DFT (PBEsol) run on AlB2-type plutonium diboride in P6/mmm (remark: not the ground state) finished: volume = 11.0 Å³/atom [experimental value: volume = 11.38 Å³/atom (diffraction)]
DFT (r2SCAN) run on copper cadmium tin oxide CuCdSn4O6 in Pm finished: volume = 17.8 Å³/atom
MACE-MPA-0+D3(BJ) (machine-learned potential) run on Ca2CrNbO6 in C2/m finished: volume = 11.8 Å³/atom
DFT (PBEsol) run on Sn3Zn3Se4Te2 in P3m1 finished: volume = 30.6 Å³/atom
hybrid DFT (HSE06) run on WCu3 intermetallic in Immm finished: volume = 12.7 Å³/atom
DFT (PBEsol) run on lanthanum palladium oxide La3Pd2O7 in I4/mmm finished: volume = 13.5 Å³/atom
DFT (PBEsol) run on ordered Mg0.4Hg0.4Zn0.2Te in I-4m2, +2% biaxial strain in the (001) plane finished: volume = 33.2 Å³/atom
PET-MAD-S 1.6 (machine-learned potential) run on strontium zinc gallium silicide Sr2Zn3Ga4Si in P-4m2 finished: volume = 19.9 Å³/atom
DFT (PBEsol) run on SrFeBi2O6 in R3, +1% uniaxial strain along [0001] finished: volume = 14.6 Å³/atom
MACE-MPA-0 (machine-learned potential) run on Ru2NiAl3 intermetallic in P4/mmm finished: volume = 13.1 Å³/atom
DFT (r2SCAN) run on platinum tantalum oxide PtTa2O6 in P42/mnm finished: volume = 12.0 Å³/atom
DFT (PBEsol) run on BaAs2O6 in C2/c, -0.75% uniaxial strain along [001] finished: volume = 14.0 Å³/atom